DFT results

compound	space group	case	lab value	method	calculated smallest direct gap [eV]
CdMg4S4Se	I-4m2	-3% isotropic strain within the (110) plane	-	DD-r2SCANH	4.564
Sc2InAl3N6	P3m1	-	-	DD-RSH-CAM	3.771
Ca2NCl	P63/mmc	-	-	evGW@r2SCAN	4.487
K4IClBr2	I-4	-	-	r²SCAN	4.463
KLiSn2Br6	R3	-	-	r²SCAN	2.828
cubic BN	-	uniaxial strain ∥ [001]: +2%, transverse dimensions constant	BN (hexagonal layered, P63/mmc): smallest direct gap 6.36 eV (film, 300 K, photocurrent excitation spectroscopy)	HSE	10.30
Ga4AlP4As	Imm2	+0.8% isotropic strain within the (010) plane	-	r²SCAN	1.698
La2ZnPtO6	R-3	-	-	evGW@r2SCAN	4.185